Calculated properties

Na2Al2S3Se (C2)
functional: SCAN
theoretical band gap: 3.98 eV

TiZr2S3Se3 (P3m1)
functional: HSEsol
theoretical band gap: 0.86 eV

AuAg2In (F222)
functional: HISS
remark: doubtful: it relaxed to a cell whose proportions differ from the given one's by over 8%
theoretical band gap: 0.00 eV

CaZrN2 (R-3m)
functional: DD-RSH-CAM+SOC
theoretical band gap: 1.51 eV

Sc2InAlN4 (C2/m)
functional: B1WC
theoretical band gap: 2.73 eV

Na2Ga2STe3 (P3m1)
functional: HSEsol
theoretical band gap: 0.00 eV

MgHg2Se2Te (Imm2)
functional: vdW-DF-C09
theoretical band gap: 0.16 eV

FeSb2 (I4/mcm)
functional: HSEsol
theoretical band gap: 0.00 eV
measured: FeSb2 (marcasite, Pnnm): band gap 0.03 eV (single crystal, electrical resistivity)